First-principles data

formula  space group  case  method  remark  calculated band-gap energy [eV]  expt.
ZnSe  No. 129  ε<sub>biax</sub> = +3% in the (001) plane  PBE+D3(BJ)  -  1.09  unstrained ZnSe (F-43m): band gap 2.58 eV (298 K, direct)
InLiH<sub>2</sub>F<sub>2</sub>  No. 160  at a pressure of 8 GPa  PBE+D3  -  2.04  -
hcp Rh  No. 194  at a pressure of 6 GPa  LDA  -  0.00  Rh (Fm-3m) at ambient pressure: band gap 0 eV (a metal, no gap)
LaGa<sub>6</sub>  No. 221  -  LDA  -  0.00  -
Zn<sub>2</sub>SeTe  No. 31  ordered, space group Pm, 50% unlike pairs  PBE+U  -  1.08  ZnSe0.5Te0.5 (alloy, F-43m): band gap 2.3 eV
2H-MoTe<sub>2</sub>  -  +1.5% [11-20] uniaxial strain, lateral dimensions fixed  rev-vdW-DF2  -  0.64  unstrained MoTe2 (2H, P63/mmc): band gap 1.0 eV (bulk, indirect)
PbZnS2  P-4m2  on the lattice of CdZnS2  PBEsol  doubtful: the gap is so narrow that the bands may be crossed or inverted  0.03  -
alpha-cadmium(II) sulfate  -  -3% axial strain in the [001] direction  PBE0@PBE  -  5.67  -